Simulation summary

BiGaAu2Gd2 (space group No. 187) / PET-OMat-S (machine-learned potential) / average volume per atom 24.3 Å³/atom
GaIn3Te3Se (space group No. 71) / DFT-PBEsol / average volume per atom 27.0 Å³/atom
Fe (space group Fm-3m) / revPBE (remark: doubtful) / average volume per atom 10.4 Å³/atom [expt.: Fe (Im-3m): volume = 11.76 Å³/atom (298 K, diffraction)]
BiAgO2 (space group No. 12) / AM05 / average volume per atom 18.5 Å³/atom